DFT results

NaSrGaF6 (space group No. 149) / r²SCAN (remark: without LO-TO splitting) / highest zone-center phonon frequency 537 cm-1
Sn6SeTe5 (space group No. 12) / r²SCAN (remark: without LO-TO splitting) / highest zone-center phonon frequency 125 cm-1
ZnAl2Se4 (space group No. 121) / PBEsol (remark: without LO-TO splitting) / highest zone-center phonon frequency 403 cm-1
TlMgAlI2Br4 (space group No. 5) / PBEsol (remark: without LO-TO splitting) / highest zone-center phonon frequency 310 cm-1
NiCo2Si3 (space group No. 123) / PET-OMAD-S (machine-learned potential) (remark: without LO-TO splitting) / highest zone-center phonon frequency 366 cm-1
Nb3Cr (space group No. 71) / PBEsol (remark: without LO-TO splitting) / highest zone-center phonon frequency 256 cm-1
Al4GeHfO10 (space group No. 38) / HSE06 (remark: without LO-TO splitting) / highest zone-center phonon frequency 899 cm-1
Ba2HFCl2 (space group No. 115) / r²SCAN (remark: without LO-TO splitting) / highest zone-center phonon frequency 844 cm-1
33R-SiC (space group No. 160), (11-20) plane strained biaxially by +1% / PBEsol (remark: without LO-TO splitting) / highest zone-center phonon frequency 922 cm-1; vs experiment: unstrained SiC (3-layer polytype, F-43m): highest zone-centre phonon 795 cm⁻¹ (Raman)
polar orthorhombic HfO2 (space group No. 29) / PBEsol (remark: without LO-TO splitting) / highest zone-center phonon frequency 726 cm-1; vs experiment: HfO2 (P21/c): highest zone-centre phonon 773 cm⁻¹ (Raman scattering)
L12 Pt3Sn (space group No. 221), (111) plane strained biaxially by -0.5% / r²SCAN (remark: without LO-TO splitting) / highest zone-center phonon frequency 174 cm-1
CdIn2SiO6 (space group No. 146) / PBEsol (remark: without LO-TO splitting) / highest zone-center phonon frequency 679 cm-1
GaS (space group R-3m), +1.5% shear strain between [11-20] and [0001] / PET-OMat-S+D3(BJ) (machine-learned potential) (remark: without LO-TO splitting) / highest zone-center phonon frequency 357 cm-1; vs experiment: GaS (3R rhombohedral R-3m): highest zone-centre phonon 362 cm⁻¹ (film, Raman)
BaCuZn2 (space group No. 160) / HSE06 (remark: without LO-TO splitting) / highest zone-center phonon frequency 184 cm-1
Sc2Au2CdCu (space group I4/mmm) / HSE06 (remark: without LO-TO splitting) / highest zone-center phonon frequency 262 cm-1
corundum V2O3 (space group R-3c), +2% biaxial strain in the (11-20) plane / PET-OMat-S (machine-learned potential) (remark: doubtful: it relaxed to a cell whose proportions differ from the given one's by over 8%; without LO-TO splitting) / highest zone-center phonon frequency 640 cm-1
Ba2SrW2O9 (space group No. 166) / r²SCAN (remark: without LO-TO splitting) / highest zone-center phonon frequency 885 cm-1
Cu2SnTe3 (space group No. 44), (010) plane strained biaxially by +3% / PET-OMAD-S (machine-learned potential) (remark: without LO-TO splitting) / highest zone-center phonon frequency 171 cm-1
Ca3ZnO4 (space group No. 65), -0.8% uniaxial strain parallel to [001] / PBEsol (remark: without LO-TO splitting) / highest zone-center phonon frequency 516 cm-1
coloradoite (HgTe) / PBEsol (remark: without LO-TO splitting) / highest zone-center phonon frequency 109 cm-1; vs experiment: HgTe (zinc blende, F-43m): highest zone-centre phonon 116 cm⁻¹ (film, 1.5 K, resonant Raman scattering)
Cd3Hg3S2Se4 (space group No. 164) / PBEsol (remark: without LO-TO splitting) / highest zone-center phonon frequency 244 cm-1
AgZn3InTe5 (space group No. 1) / r²SCAN (remark: without LO-TO splitting) / highest zone-center phonon frequency 189 cm-1
CrRh5 (space group No. 65) / r²SCAN (remark: without LO-TO splitting) / highest zone-center phonon frequency 254 cm-1
wurtzite MgTe (space group P63mc) / r²SCAN (remark: without LO-TO splitting) / highest zone-center phonon frequency 266 cm-1
YPdLi4 (space group No. 216) / HSE06 (remark: without LO-TO splitting) / highest zone-center phonon frequency 568 cm-1
AgFeI4 (space group I-4) / r²SCAN (remark: not the ground state; without LO-TO splitting) / highest zone-center phonon frequency 230 cm-1
NaHSe (space group Ama2) / PET-MAD-S 1.6 (machine-learned potential) (remark: without LO-TO splitting) / highest zone-center phonon frequency 2374 cm-1
InAl2P2As (space group No. 8) / PBEsol (remark: without LO-TO splitting) / highest zone-center phonon frequency 435 cm-1
Mg2CdZnO4 (space group Cm), +1% biaxial strain in the (001) plane / r²SCAN (remark: without LO-TO splitting) / highest zone-center phonon frequency 561 cm-1
La4Pd2Zn2BC (space group No. 139), -1.2% uniaxial strain parallel to [100] / PET-MAD-S 1.6 (machine-learned potential) (remark: without LO-TO splitting) / highest zone-center phonon frequency 756 cm-1
double perovskite K2LiAlH6, at 3 gigapascals / PBEsol (remark: without LO-TO splitting) / highest zone-center phonon frequency 1550 cm-1
MgBe2SeS2 (space group No. 9), -2.4% uniaxial strain parallel to [001] / CHGNet 0.3.0+D3(BJ) (machine-learned potential) (remark: without LO-TO splitting) / highest zone-center phonon frequency 508 cm-1